Calculated properties

crystal & symmetry & system & experiment & method & remark & result \\
\hline
MnCoSe & F-43m & - & - & DFT-PBEsol & - & density of states within about 0.2 eV of the Fermi level 0.543 states/eV per atom; mean Fermi velocity 2.965 10⁵ m/s; spin polarisation near the Fermi level 98.53 %; largest spin moment on one atom 3.366 μB \\
AgCoAl & I4mm & (001)-plane biaxial strain: +1.5% & - & DFT-PBE & - & density of states within about 0.2 eV of the Fermi level 0.477 states/eV per atom \\
Hf2NbN3 & Immm & - & - & DFT-PBEsol & - & density of states within about 0.2 eV of the Fermi level 0.309 states/eV per atom \\
Sr2CdGeO5 & Pmm2 & cell parameters taken from Ba2CdGeO5 & - & DFT-r2SCAN & - & density of states within about 0.2 eV of the Fermi level 0.133 states/eV per atom \\
MnB2 & P6/mmm & (11-20)-plane biaxial strain: -3.6% & unstrained MnB2 (P6/mmm): ordered moment = 2.6 μB (for Mn, by neutron diffraction) & AM05 & not the ground state & density of states within about 0.2 eV of the Fermi level 0.331 states/eV per atom; mean Fermi velocity 4.826 10⁵ m/s; spin polarisation near the Fermi level -4.84 %; largest spin moment on one atom 1.562 μB \\
In2GaAlSe6 & R3 & - & - & PBE+D3(BJ) & doubtful & density of states within about 0.2 eV of the Fermi level 0.015 states/eV per atom \\
Cu2CdHfO4 & P-3m1 & - & - & DFT-PBE & - & density of states within about 0.2 eV of the Fermi level 0.441 states/eV per atom; spin polarisation near the Fermi level 9.37 %; largest spin moment on one atom 0.093 μB \\
PdCoOS & R3m & - & - & PBEsol+U & doubtful & density of states within about 0.2 eV of the Fermi level 0.249 states/eV per atom \\
Co2CuPtAl4 & P1 & +0.8% [001] uniaxial strain & - & DFT-PBEsol & - & density of states within about 0.2 eV of the Fermi level 0.686 states/eV per atom; energy relative to the unstrained cell 0.461 meV/atom; uniaxial stress, positive in tension 1.474 GPa \\
BaSrV2S6 & P-6m2 & - & - & DFT-PBE & - & density of states within about 0.2 eV of the Fermi level 0.685 states/eV per atom; spin polarisation near the Fermi level 81.16 %; largest spin moment on one atom 0.851 μB \\
β-NiZn & Pm-3m & - & - & DFT-PBEsol & - & density of states within about 0.2 eV of the Fermi level 0.598 states/eV per atom; mean Fermi velocity 4.441 10⁵ m/s \\
HfMoPt8 & P-1 & +1.2% [001] uniaxial strain & - & vdW-DF & - & density of states within about 0.2 eV of the Fermi level 1.089 states/eV per atom; energy relative to the unstrained cell 1.423 meV/atom; uniaxial stress, positive in tension 2.304 GPa \\
B2 NiAl & Pm-3m & - & - & PBE+rVV10L & - & density of states within about 0.2 eV of the Fermi level 0.422 states/eV per atom; mean Fermi velocity 6.943 10⁵ m/s \\
Al4Se3Te3 & P2/m & - & - & DFT-PBE & - & density of states within about 0.2 eV of the Fermi level 0.175 states/eV per atom \\
TaMoS4 & - & free-standing 2D crystal & - & RPBE & - & density of states within about 0.2 eV of the Fermi level 0.436 states/eV per atom \\
Hf2Nb2Si3Ge & Pm & - & - & DFT-PBE & - & density of states within about 0.2 eV of the Fermi level 0.501 states/eV per atom \\
BaFeO3 & Pm-3m & under +2.25% shear between [001] and [110] & - & DFT-r2SCAN & - & density of states within about 0.2 eV of the Fermi level 0.120 states/eV per atom; spin polarisation near the Fermi level 80.76 %; largest spin moment on one atom 3.288 μB; energy relative to the unstrained cell 2.383 meV/atom; shear stress 2.782 GPa \\
Pt2GeSi & Pmn2_1 & - & - & DFT-PBE & - & density of states within about 0.2 eV of the Fermi level 0.248 states/eV per atom \\
Pt3Pd3GeSi2 & P-62m & (0001)-plane biaxial strain: +3.6% & - & RPBE & - & density of states within about 0.2 eV of the Fermi level 0.187 states/eV per atom \\
Au4C3 & R-3m & - & - & PW91 & - & density of states within about 0.2 eV of the Fermi level 0.423 states/eV per atom \\
Ni2FeSi & Fm-3m & cell parameters taken from Ru2FeSi & - & DFT-PBE & - & density of states within about 0.2 eV of the Fermi level 0.806 states/eV per atom; mean Fermi velocity 3.394 10⁵ m/s; spin polarisation near the Fermi level -37.14 %; largest spin moment on one atom 2.921 μB \\
Mn4N & P-43m & - & - & DFT-PBE & - & density of states within about 0.2 eV of the Fermi level 1.225 states/eV per atom \\
AgAl2Au & Cmmm & - & - & DFT-PBE & - & density of states within about 0.2 eV of the Fermi level 0.304 states/eV per atom; mean Fermi velocity 8.622 10⁵ m/s \\
TiCrN2 & P3m1 & -0.75% [0001] uniaxial strain & - & vdW-DF-cx & - & density of states within about 0.2 eV of the Fermi level 0.673 states/eV per atom; mean Fermi velocity 3.369 10⁵ m/s; spin polarisation near the Fermi level -19.35 %; largest spin moment on one atom 2.041 μB \\
PbTe & Pm-3m & - & - & DFT-PBEsol & - & density of states within about 0.2 eV of the Fermi level 0.603 states/eV per atom; mean Fermi velocity 6.131 10⁵ m/s \\
MnFeCoPd & Amm2 & (001)-plane biaxial strain: -3% & - & DFT-PBE & - & density of states within about 0.2 eV of the Fermi level 0.841 states/eV per atom; spin polarisation near the Fermi level -58.17 %; largest spin moment on one atom 3.497 μB; energy relative to the unstrained cell 24.00 meV/atom; mean in-plane stress, positive in tension -10.18 GPa \\
La2Co2GaAs & Imm2 & - & - & optB88-vdW & - & density of states within about 0.2 eV of the Fermi level 0.898 states/eV per atom \\
hexagonal LuSi2 & - & (0001)-plane biaxial strain: +1.5% & - & DFT-PBE & - & density of states within about 0.2 eV of the Fermi level 0.515 states/eV per atom; mean Fermi velocity 7.142 10⁵ m/s; energy relative to the unstrained cell 4.238 meV/atom; mean in-plane stress, positive in tension 2.800 GPa \\
WReS3Se & P3m1 & - & - & optB88-vdW & - & density of states within about 0.2 eV of the Fermi level 0.481 states/eV per atom \\
RuPtNi2Si4 & Pm & - & - & DFT-r2SCAN & - & density of states within about 0.2 eV of the Fermi level 0.327 states/eV per atom \\
Heusler MnFe2Al & - & - & - & DFT-r2SCAN & not the ground state; doubtful & density of states within about 0.2 eV of the Fermi level 1.113 states/eV per atom; spin polarisation near the Fermi level -40.52 % \\
HfTi3MoN5 & R3m & - & - & DFT-PBEsol & - & density of states within about 0.2 eV of the Fermi level 0.464 states/eV per atom \\